{"compound": "K₄MgTe₃O₁₂", "space_group": "R3̄m, #166", "method": "r2SCAN", "ε∞ (r2SCAN)": 3.24}
{"compound": "NaCu₃Te₂", "space_group": "R3̄m, #166", "method": "r2SCAN", "ε∞ (r2SCAN)": 10.07}
{"compound": "ZnIn2Te4", "space_group": "I-4", "method": "r2SCAN", "ε∞ (r2SCAN)": 8.74}
{"compound": "2H-ZnS", "measured": "ZnS (ZnS type): electronic permittivity = 5.07", "method": "r2SCAN", "ε∞ (r2SCAN)": 5.38}
{"compound": "Rb₂SiBrF₅", "space_group": "I4mm, #107", "method": "r2SCAN", "ε∞ (r2SCAN)": 2.20}
{"compound": "B₄P₂O₁₁", "space_group": "Cm, #8", "method": "r2SCAN", "ε∞ (r2SCAN)": 1.99}
{"compound": "NbO₂I", "space_group": "Pnma, #62", "method": "r2SCAN", "ε∞ (r2SCAN)": 5.87}
{"compound": "CsPO₃", "space_group": "P2₁2₁2₁, #19", "method": "r2SCAN", "ε∞ (r2SCAN)": 2.47}
{"compound": "ScHS", "space_group": "P6₃/mmc, #194", "method": "r2SCAN", "ε∞ (r2SCAN)": 9.55}
{"compound": "β-ZrNCl", "measured": "electronic permittivity = 5 (in the basal plane, optical reflectivity)", "method": "r2SCAN", "ε∞ (r2SCAN)": 5.17}
{"compound": "Te₂S₇", "space_group": "C2, #5", "method": "r2SCAN", "ε∞ (r2SCAN)": 8.31}
{"compound": "calomel (HgCl)", "method": "r2SCAN", "ε∞ (r2SCAN)": 4.88}
{"compound": "zircon-type ScVO₄", "method": "r2SCAN", "ε∞ (r2SCAN)": 4.66}
{"compound": "Sr₂MgP₂", "space_group": "Cmc2₁, #36", "method": "r2SCAN", "ε∞ (r2SCAN)": 6.86}
{"compound": "Li13Sb3Te2", "space_group": "C2/m", "method": "r2SCAN", "ε∞ (r2SCAN)": 6.91}
{"compound": "Cs₂KP", "space_group": "F4̄3m, #216", "method": "r2SCAN", "ε∞ (r2SCAN)": 6.39}
{"compound": "KHCO3", "space_group": "P21/c", "method": "r2SCAN", "ε∞ (r2SCAN)": 2.24}
{"compound": "CsLuOF2", "space_group": "P4/mmm", "method": "r2SCAN", "ε∞ (r2SCAN)": 2.99}
{"compound": "ordered AlAs₀.₅P₀.₅", "space_group": "I4̄2d, #122", "method": "r2SCAN", "ε∞ (r2SCAN)": 7.76}
{"compound": "antiperovskite Mg₃BiN", "method": "r2SCAN", "ε∞ (r2SCAN)": 11.93}
{"compound": "YGeNbO₆", "space_group": "P312, #149", "method": "r2SCAN", "ε∞ (r2SCAN)": 4.29}
{"compound": "Sr₃Sc₂O₅Cl₂", "space_group": "I4/mmm, #139", "method": "r2SCAN", "ε∞ (r2SCAN)": 3.65}
{"compound": "Ti2O3(SO4)", "space_group": "Pna21", "method": "r2SCAN", "ε∞ (r2SCAN)": 3.22}
{"compound": "delafossite CuScO₂", "space_group": "R3̄m, #166", "method": "r2SCAN", "ε∞ (r2SCAN)": 5.51}